- rhombohedral AlBiO3 (R3c): PBE+D3(BJ) formation energy -2.20 eV/atom
- AgCo2Pd (P2/m): DFT (PBEsol) magnetic moment 0.93 μB/atom
- Cu2S4TiZn (I-42m): DFT (PBEsol) volume 18.3 Å³/atom
- AlLaO6ScY (R3): rSCAN computed band gap 4.54 eV
- BaHfO6SnTi (F-43m): MACE-MPA-0+D3(BJ) (machine-learned potential) (remark: without LO-TO splitting) highest zone-center phonon 787 cm-1
- Ge2Si (Fm-3m): RPBE density of states within about 0.2 eV of the Fermi level 0.536 states/eV per atom, mean Fermi velocity 10.87 10⁵ m/s
- rocksalt ClLi (Fm-3m): PBE0 computed band gap 8.74 eV [expt.: band gap 9.4 eV (NaCl structure)]
- Co6MoTi (P-6m2): DFT (PBE) (remark: doubtful: the average over energy may be far from the value at the Fermi level itself, and can even change the other way) density of states within about 0.2 eV of the Fermi level 0.996 states/eV per atom
- cubic CaO3Sn: DFT-LDA computed smallest direct gap 2.178 eV
- AlFPbS2 (P4/mmm): revPBE formation energy -1.25 eV/atom
- wurtzite-stannite Cu2S4SiZn, -3.6% biaxial strain in the (001) plane: PET-OMat-S (machine-learned potential) volume 17.5 Å³/atom [expt.: unstrained Cu2S4SiZn (Pmn21): volume 18.26 Å³/atom (296 K, diffraction)]
- thortveitite-type Mg2As2O7 (C2/m), +2% uniaxial strain along [100]: DFT (PBE) computed band gap 3.01 eV
- TiRuFe2O6 (R3): PET-OMat-S (machine-learned potential) bulk modulus 188 GPa
- cubic SeZn, +1.2% uniaxial strain along [110]: DFT (PBEsol) electron effective mass 0.09 m_e [expt.: unstrained SeZn (zincblende, F-43m): electron mass 0.14 m_e (300 K)]
- BGaS2 (P-6m2), -1.2% biaxial strain in the (0001) plane: rev-vdW-DF2 computed smallest direct gap 2.562 eV
- high quartz (O2Si): BKS (force field) volume 13.8 Å³/atom [expt.: volume 13.23 Å³/atom (diffraction)]